PBE run on monoclinic Zn₅MgO₆ [Cm] finished: electron effective mass = 0.18 m_0
r2SCAN run on tetragonal barium calcium tungsten oxide (Ba₂CaWO₆) [I4/m], -1.5% (110) biaxial strain (remark: doubtful) finished: electron effective mass = 0.86 m_0
SCAN run on orthorhombic hafnium dioxide (HfO₂) [Pbcn] finished: electron effective mass = 0.98 m_0
PBE+D3(BJ) run on monoclinic MoWS₄ [Pm] (remark: doubtful) finished: electron effective mass = 0.59 m_0
PBE+D3(BJ) run on Sb2Se3 [Pnma], -1% uniaxial strain along [001] (remark: doubtful: the k-points may have missed a band edge, or a crossing of bands) finished: electron effective mass = 0.22 m_0; vs experiment: unstrained Sb2Se3 (Pnma): electron mass = 2.2 m_e
r2SCAN run on MgCo2O4 [Pmmn], -1.2% biaxial strain in the (100) plane finished: electron effective mass = 1.17 m_0
revTPSS run on rhombohedral MgCdC₂S₆ [R3̄], +0.5% (0001) biaxial strain finished: electron effective mass = 0.52 m_0
rev-vdW-DF2 run on monoclinic SnZrMg₄O₈ [P2/m], +4.5% (001) biaxial strain finished: electron effective mass = 0.37 m_0
PBE run on Ag2AlGaSe4 [I-4] finished: electron effective mass = 0.09 m_0
PBE+D3(BJ)+SOC run on rhombohedral Ga₂CS [R3m] finished: electron effective mass = 0.32 m_0
PBEsol run on LuTa3O9 [P21/m] finished: electron effective mass = 0.99 m_0
PBEsol run on calcite-type strontium carbonate finished: electron effective mass = 0.72 m_0
SCAN run on monoclinic Hf₂Zr₃O₁₀ [C2/m] finished: electron effective mass = 0.92 m_0
r2SCAN+D3(BJ) run on gamma-Si3N4 [Fd-3m], +0.8% biaxial strain in the (110) plane finished: electron effective mass = 0.38 m_0; vs experiment: Si3N4 (amorphous): electron mass = 0.5 m_e (film, approximate value)
MS2 run on monoclinic Al₃PAsSb [Cm] finished: electron effective mass = 0.33 m_0
WC run on rhombohedral ZnCdMg₂O₄ [R3m] finished: electron effective mass = 0.25 m_0
GFN1-xTB (tight binding) run on monoclinic AlB₃N₄ [Pm], shear strain of +5.4% between the [100] and [010] directions finished: electron effective mass = 0.59 m_0
PW91 run on CaPbTe2 [P4/mmm] finished: electron effective mass = 0.14 m_0
PBEsol run on rhombohedral PtNa₂O₆ [R3̄] (remark: doubtful) finished: electron effective mass = 0.91 m_0
rSCAN run on monoclinic VNbO₅ [Cm], +1.6% (001) biaxial strain (remark: doubtful) finished: electron effective mass = 2.56 m_0
PBEsol run on InScZnO4 [R3m], +1.6% biaxial strain in the (11-20) plane finished: electron effective mass = 0.25 m_0
r2SCAN run on TaVO5 [Pm] (remark: doubtful) finished: electron effective mass = 1.39 m_0
PBE run on cubic strontium tin oxide finished: electron effective mass = 0.18 m_0
LDA run on rhombohedral InSc₄N₅ [R3̄m] finished: electron effective mass = 0.36 m_0
PBE run on monoclinic Cu₇NaO₄ [C2/m], shear strain of +3% between the [010] and [001] directions finished: electron effective mass = 1.45 m_0
r2SCAN+D3(BJ) run on tetragonal AlGa₂PAs₂ [I4̄m2], -1.2% (100) biaxial strain finished: electron effective mass = 0.37 m_0
LDA run on h-boron nitride [P6₃/mmc], -2.4% uniaxial strain parallel to [11̄00] finished: electron effective mass = 0.51 m_0
PBE run on trigonal AlGa₂N₃ [P3m1] finished: electron effective mass = 0.19 m_0
BLYP+D3 run on monoclinic LaMg₄NaP₄ [P2/m] finished: electron effective mass = 0.45 m_0
PBE run on wurtzite gallium(III) nitride [P6₃mc], +1.5% (0001) biaxial strain finished: electron effective mass = 0.14 m_0; vs experiment: unstrained GaN (P63mc): electron mass = 0.22 m_e (300 K, experimental literature value)
RPBE run on tetragonal ZrHfScLiO₆ [I4̄] (remark: doubtful) finished: electron effective mass = 3.01 m_0
WC run on tetragonal KRbH₂ [P4/mmm] finished: electron effective mass = 0.51 m_0